DFT results

Formula	Symmetry	System	Method	Remark	Volume per atom [Å^3/atom]	experimental value
L10 IrTi	-	-2.4% uniaxial strain along [001]	PET-OMat-S (machine-learned potential)	-	15	unstrained IrTi (P4/mmm): volume = 15.21 Å³/atom (diffraction)
Ni2AgAl3	P3m1	-	EAM (force field)	doubtful: it relaxed to a cell whose proportions differ from the given one's by over 8%	15	-
tetragonal AlKTe2	P4_2/m, No. 84	+1.5% biaxial strain in the (001) plane	PBEsol	-	47	-
monoclinic ordered SnTe0.2Se0.8	C2/m, No. 12	at 3 GPa	SOGGA	-	25	-
tetragonal SnNi6Cr	P4/mmm, No. 123	+1% uniaxial strain along [001]	PBEsol	-	12	-
SrMg2Ir4Si4	I-42m	at 5 GPa	r2SCAN	-	17	-
hexagonal Pb5GaMn6Zr	P-6m2, No. 187	-	optPBE-vdW	not the ground state	19	-
trigonal NiRh2Ru7	P3m1, No. 156	-3% biaxial strain in the (0001) plane	HSE06	-	13	-
Hf3TiFe2	Amm2	-	r2SCAN	doubtful	17	-
cubic CeCs2I6	Fm-3m, No. 225	-	r2SCAN	-	48	-
trigonal TiW2SiC4	P3m1, No. 156	-	optB86b-vdW	-	12	-
tetragonal BiSn3Pd4Ba2	P-4m2, No. 115	-	r2SCAN	-	25	-
LuScS2	P-3m1	-	PBEsol	-	18	-
trigonal ordered In0.5Ga0.5Se	P3m1, No. 156	-	rev-vdW-DF2	-	27	-
tetragonal PbGeAs2	I-42d, No. 122	-	mBEEF	doubtful: it relaxed to a cell whose proportions differ from the given one's by over 8%	27	-
rhombohedral Ba2KO6I	R-3, No. 148	-	r2SCAN	-	16	-
Ba4Mg4AsP3O2	Amm2	-	SevenNet-0+D3(BJ) (machine-learned potential)	-	23	-
tetragonal SnTaBa2O6	P4/mmm, No. 123	-	MACE-MPA-0 (machine-learned potential)	-	15	-
monoclinic C4H9N5	C2/c, No. 15	-1.5% biaxial strain in the (001) plane	PET-MAD-S 1.6+D3(BJ) (machine-learned potential)	-	8	unstrained C4H9N5 (C2/c): volume = 8.69 Å³/atom (150 K, diffraction)
trigonal AlBN2	P3m1, No. 156	-	r2SCAN	-	8	-
hexagonal ScNaSe2	P6_3/mmc, No. 194	-	PET-OMAD-S (machine-learned potential)	-	23	-
rhombohedral SnY4Mg3	R-3m, No. 166	-	r2SCAN	-	27	-
TaMnIr2	Pmmm	at 2 GPa	PET-OMat-S (machine-learned potential)	not the ground state	15	-
orthorhombic Cu3Sr2O5	Immm, No. 71	-1.5% biaxial strain in the (001) plane	PBEsol	-	12	-